r2SCAN meta-GGA gives Ti2Ag intermetallic [#139] (+3% uniaxial strain along [110]) (remark: without LO-TO splitting) a top zone-centre optical mode of 296 1/cm.
optB88-vdW predicts that HgTe5 [Pmna] (remark: doubtful: it includes the strain energy of another functional's geometry) has an enthalpy of formation of 0.19 eV atom⁻¹.
rev-vdW-DF2 predicts that ordered W0.5Mo0.5Te2 [#187] (at 4 GPa) has a calculated energy band gap of 0.47 eV.
GFN1-xTB (tight binding) predicts that AlB3P4 [P-43m] (+4.5% uniaxial strain along [111]) has an E_strain of 17.95 meV/atom and a uniaxial stress (+ tensile, − compressive) of 8.660 GPa.
rigid-ion Morse (force field) gives TiZrSrBaO6 [#25] (-2.4% uniaxial strain along [001], other dimensions held) (remark: doubtful) an E_strain of 8.072 meV/atom and a uniaxial stress (+ tensile, − compressive) of -8.185 GPa.
DFT (PBEsol) gives L12 Pt3Mn an average volume per atom of 14.5 A^3/atom. When it is measured, the volume is 14.83 Å³/atom (diffraction).
r2SCAN meta-GGA gives ordered CdS0.8Se0.2 [#8] (+1% biaxial strain in the (010) plane) a unit-cell parameter a of 14.06 Å, a b lattice parameter of 4.154 Å, a lattice parameter c of 10.38 Å, a mass per unit volume of 4.845 g/cm³, a mean distance to the closest neighbouring atom of 2.567 Å and a smallest first-neighbour distance of selenium of 2.645 Å.
PBE0@PBE gives a two-dimensional (2D) nanosheet of Sn3S4Se2 a calculated energy band gap of 2.46 eV.
PET-OMat-S (machine-learned potential) gives GeSi4C4Sn [#44] (-3% biaxial strain in the (001) plane) an average volume per atom of 12.9 A^3/atom.
SCAN predicts that the lead hafnium tin oxide Pb3Hf2SnO9 [#8] (remark: doubtful) has a conduction-band effective mass of 0.36 m_0.
PBE+D4 predicts that β-MgCl2 has a total (electronic + ionic) dielectric constant of 5.4.
DFT (PBEsol) gives NiCu9 intermetallic [#187] (+1% uniaxial strain along [11-20]) a unit-cell parameter a of 2.503 Å, a lattice parameter c of 20.66 Å, a mass per unit volume of 9.280 g/cm³, a mean distance to the closest neighbouring atom of 2.498 Å, a smallest first-neighbour distance of nickel of 2.487 Å and a distance from nickel to the furthest atom in its first coordination sphere of 2.529 Å.